Calculated properties

Crystal & Symmetry & System & Method & Remark & Work function [eV] & measured \\
\hline
GeBi2SeTe3 & R3m & sheet, 2 layers & vdW-DF-C09 & doubtful & 4.35 & - \\
niobium (Nb) & - & (001) facet, thickness t = 4.9 Å & r²SCAN+SOC & - & 3.62 & work function 4.02 eV (bcc, single crystal, (001) face) \\
rutile vanadium dioxide & P4$_2$/mnm & (001) facet, thickness t = 5.6 Å & DFT (PBEsol) & - & 4.81 & VO2 (P21/c): work function 4.81 eV \\
monoclinic ordered Sc$_{0.8}$In$_{0.2}$N & C2/m & (100) facet, thickness t = 4.6 Å & DFT (PBEsol) & - & 3.66 & - \\
W3Mo & R-3m & (0001) surface, 5.5 Å film & DFT (PBEsol) & - & 4.22 & - \\
HfO2 & - & (100) film, about 7 Å thick, with S for the outermost O & optB88-vdW & - & 4.37 & - \\
rhombohedral CuTiO$_2$ & R-3m & (11-20) facet, thickness t = 5.8 Å & DFT (PBE) & - & 3.32 & - \\
orthorhombic nickel monosilicide (NiSi) & Pmmn & (010) facet, thickness t = 8.2 Å & AM05 & - & 4.61 & NiSi (Pnma): work function 4.84 eV (approximate value) \\
TaNbRu2 & P4/mmm & (110) surface, 6.4 Å film & DFT-LDA & - & 4.56 & - \\
trigonal TiNbC & P3m1 & (11-20) facet, thickness t = 6.1 Å & DFT (PBEsol) & - & 3.35 & - \\
Heusler Co$_2$FeSi & - & (110) facet, thickness t = 6.0 Å & DFT (PBE) & - & 4.80 & - \\
rhombohedral carbon (C) & R-3m & nanosheet, 5-layer & DFT-LDA & - & 4.52 & C (P63/mmc): work function 4.8 eV (film, 7 layers, Kelvin probe force microscopy in ultra-high vacuum) \\
ZrTiSi2 & Pmn21 & (100) surface, 5.6 Å film & DFT (PBE) & - & 3.87 & - \\
orthorhombic IrPtGeSi & Pmc2$_1$ & (010) facet, thickness t = 12.2 Å & DFT-LDA & - & 4.95 & - \\
tetragonal lanthanum dicarbide & I4/mmm & (110) facet, thickness t = 16.8 Å & DFT (PBE) & - & 2.37 & - \\
PdNiSi$_2$ & - & (010) surface slab, film thickness ~11 Å, plane indexed on the ordered lattice, Ge replacing the outermost Si atoms & RPBE & - & 4.42 & - \\
trigonal Hf$_2$ZrCN$_2$ & P-3m1 & (10-10) facet, thickness t = 5.6 Å & optB88-vdW & - & 4.11 & - \\
Hf$_2$ZrSe$_5$Te & - & neutral Zr on the Se site (site 4 of 5) in a sheet, calculated in a cell of 27 atoms & DFT (PBEsol) & doubtful & 4.25 & - \\
WC-type tantalum nitride & - & (11-20) facet, thickness t = 7.3 Å & DFT (PBE) & - & 4.40 & TaN (phase not stated): work function 4.3 eV (film, approximate, gate metal) \\
rhombohedral NiSnAs$_2$ & R3m & (11-20) facet, thickness t = 8.0 Å & DFT (PBE) & - & 4.32 & - \\
rock-salt lanthanum phosphide & - & (001) facet, thickness t = 18.1 Å & WC & - & 3.77 & - \\
orthorhombic ScTaGe$_4$ & F222 & (110) facet, thickness t = 4.4 Å & WC & - & 3.82 & - \\
orthorhombic PtPdGeSi & Pmn2$_1$ & (100) facet, thickness t = 3.6 Å & DFT (PBEsol) & - & 4.83 & - \\
rhombohedral PdAu & R-3m & (11-20) facet, thickness t = 8.4 Å & DFT (PBE) & - & 5.05 & - \\
orthorhombic NbWMo & Fmm2 & (010) facet, thickness t = 4.5 Å & DFT (PBEsol) & - & 4.57 & - \\
Ta2VC3 & Immm & (010) surface, 10.9 Å film & optB88-vdW & - & 4.11 & - \\
orthorhombic Nb$_2$VN$_3$ & Pmn2$_1$ & (100) facet, thickness t = 8.7 Å & RPBE & - & 3.86 & - \\
cesium hexachlorotungstate(IV) (Cs$_2$WCl$_6$) & - & (110) surface slab, approx. thickness 7 Å, I instead of the outermost Cl & DFT (PBEsol) & - & 4.31 & - \\
orthorhombic Nb$_6$AsP$_5$ & Imm2 & (010) facet, thickness t = 15.1 Å & DFT (PBEsol) & - & 4.60 & - \\
TiS2 & P-3m1 & sheet, 5 layers & PBE+D3(BJ) & - & 5.83 & - \\
TiPdSi2 & Pmc21 & (010) surface, 9.5 Å film & DFT-LDA & - & 4.73 & - \\
orthorhombic CaHfSi$_2$ & Amm2 & (010) facet, thickness t = 6.0 Å & rVV10 & - & 3.89 & - \\